Calculated properties

r2SCAN+rVV10 predicts that BiHgSrNa (#129) has a shear modulus of 22 GPa and a Young's modulus of 52 GPa.
r2SCAN gives Ac₄AsS₃ (#139) a phonon-limited resistivity at 300 K along the best direction in r2SCAN of 18.83 μΩ cm, a ratio of the highest to the lowest resistivity by direction in r2SCAN of 1.07, a phonon-limited resistivity at 77 K by Ziman's formula in r2SCAN of 3.63 μΩ cm, a rise of the phonon-limited resistivity with temperature at 300 K in r2SCAN of 0.352 % per K, a Drude lifetime of the electrons at 300 K in r2SCAN of 10.1 fs and a plasma energy in r2SCAN of 5.02 eV.
r2SCAN+DMFT at 600 K with no U on the anions gives TiLiO₂ (#141) (double counting: following, bands: r2scan, kelvin: 600, wavelength: 633) a paramagnet's gap in DMFT's optics of 0.0 eV, a reflectance at 633 nm by DMFT of 59 % and a daylight transmittance of a 10 nm film by DMFT of 88 %.
r2SCAN gives WAl₂N₃ (#139) a volume of 9.2 Å³ per atom.
HSE06+D3 gives Cd₂AsI (#122) (temperature: 300) a lattice thermal conductivity along c at 300 K by the Boltzmann equation in HSE06 of 0.88 W/(m K).
r2SCAN predicts that NaLa3O4 (Pm-3m) has a contrast of the reflectance between polarisations at 633 nm of 0 points, a mean ε2 of the transitions between bands from 800 to 2500 nm of 1.1, a mean absorption of a small sphere in water from 700 to 1350 nm of 26.6 μm² per μm³ and a mean absorption of a small sphere in water from 400 to 700 nm of 32.0 μm² per μm³.
HSE06 predicts that Bi2MgO2F4 (P21/c) has a net moment of 0.00 μB per atom.
r2SCAN predicts that vanadium monosulfide (VS) (#62) (nonmagnetic calculation) has a volume of 13.5 Å³ per atom. In experiments on VS (Pnma), the volume is 14.11 Å³/atom (diffraction).
derived from harmonic phonons (r2SCAN+U, with PBEsol+U's Born charges) predicts that ULi₃F₆ (#63) has a harmonic heat capacity per volume at 298 K by r2SCAN+U of 3.28 MJ/(m³·K).
Boltzmann equation in r2SCAN+rVV10 gives ordered W₀.₈₇₅Mo₀.₁₂₅Te₂ (#6) (remark: without scattering by electrons; metallic, and in good metals electrons carry most of the heat; the lattice part leaves out scattering by electrons, so may be too high) a ratio of the best direction's lattice thermal conductivity to the worst's at 300 K by the Boltzmann equation in r2SCAN of 12.67, a lattice thermal conductivity in its worst direction at 300 K by the Boltzmann equation in r2SCAN of 1.06 W/(m K) and a mean lattice thermal conductivity at 300 K by the Boltzmann equation in r2SCAN of 8.39 W/(m K).
r2SCAN predicts that PdCr (#63) has a largest atomic moment of 3.43 μB, a magnetisation of 0.00 T, a size of the spin polarisation at Fermi level of 0.00 % and a lead of parallel spins over the best other order of -504 meV per magnetic atom.
r2SCAN gives Al₃YGe₃ (#148) a bulk modulus of 67 GPa.
r2SCAN predicts that the Y₄SiS₃ (001) surface (#139) has a surface energy of 0.78 J/m².
r2SCAN predicts that Mn₂Sr₃O₇ (#139) has an energy of formation of -2.71 eV per atom.
r2SCAN predicts that Sc3HfTc2Al2 (Pn-3m) has a bulk modulus of 127 GPa.
PBEsol gives Sc3BiN (Pm-3m) a bulk modulus of 109 GPa.